According to r2SCAN, Al₄CuIr₂ in R3̄m has a V/N of 14.6 Å³ per atom.
At the r2SCAN level, the (111) face of fcc nickel (Ni-terminated, with Ni beneath) shows an E_vac − EF of 4.88 eV. Experiment gives it a work function of 5.36 eV (fcc, (111) face).
At the r2SCAN level, the (010) surface of La2AgP2O in C2/m (ending in La2AgP2O over La2AgP2O, from the bulk band edges) shows an E_vac − E_CBM of 3.06 eV.
According to r2SCAN, MgNi4O5(O2)2 in P2/c has an energy above the hull (EAH) of 272 meV per atom, a cohesion energy of 4.22 eV/atom and a crystal density of 3.93 g/cm3.
At the r2SCAN level, the (101) face of LaOSbZn in P4/nmm (Sb-terminated, with ZnO beneath, from the bulk band edges) shows a valence band maximum below the vacuum level of 4.26 eV.
According to r2SCAN, the (31-2) surface of NiGe in C2/m (ending in 2 Ge over Ni) has a Δz of surface Ge (positive away from the slab center) of 0.04 Å.
According to r2SCAN with HSE06 band edges, La on Ba's site in Ba6SrZr(BO3)6 in R-3 has a no. of unpaired electrons for defect charge +1 of 0.00, a no. of unpaired electrons for defect charge 0 of 1, a no. of unpaired electrons for defect charge -1 of 0.00 and a no. of unpaired electrons for defect charge -2 of 1.
According to HSE06, the (110) face of half-Heusler PdSbY in F4̄3m (PdSbY-terminated, with PdSbY beneath, from the bulk band edges) has an E_vac − E_CBM of 3.21 eV.
According to r2SCAN+U, the (010) face of columbite-type nickel metavanadate in Pbcn (terminated by 2 O, with 4 O beneath) has an occupied surface-state energy relative to the VBM of 0.18 eV and an isotropic surface stress f (tensile positive) of -0.9 N/m.
At the r2SCAN level, the (0001) face of GeMnTm in P6̄2m (Tm₃Ge-terminated, with Mn₃Ge₂ beneath) shows an E_vac − EF of 3.51 eV.
According to r2SCAN, the (010) face of CsKMo₃O₁₀ in P1̄ (K-terminated, with O beneath, from the bulk band edges) has a valence band maximum below the vacuum level of 5.90 eV.
According to r2SCAN, H diffusing interstitially in zinc blende ZnSe (charge state -1) has an E_mig for 3D diffusion of 1.11 eV.
According to r2SCAN, the (101̄1) face of B₄O₁₂Sc₃Y in R32 (O-terminated, with O and B beneath, from the bulk band edges) has a valence band maximum below the vacuum level of 7.38 eV.
At the HSE06 level, a randomly mixed alloy of Sb₁.₂₅In₀.₇₅S₃ in Pnma (remark: The cell didn't keep the structure that is given, since its atoms moved up to 1.2 Å from their sites, so its values are those of a distorted form) shows a calculated E_gap of 1.72 eV.
According to HSE06, the (100) face of copper hydroxyfluoride in P2₁/c (H-terminated, with F beneath, from the bulk band edges) has a valence band maximum below the vacuum level of 6.93 eV.
At the r2SCAN+U level, a neutral vanadium vacancy defect in O₇P₂V in P2₁ (V-rich) shows an energy of formation of 12.84 eV.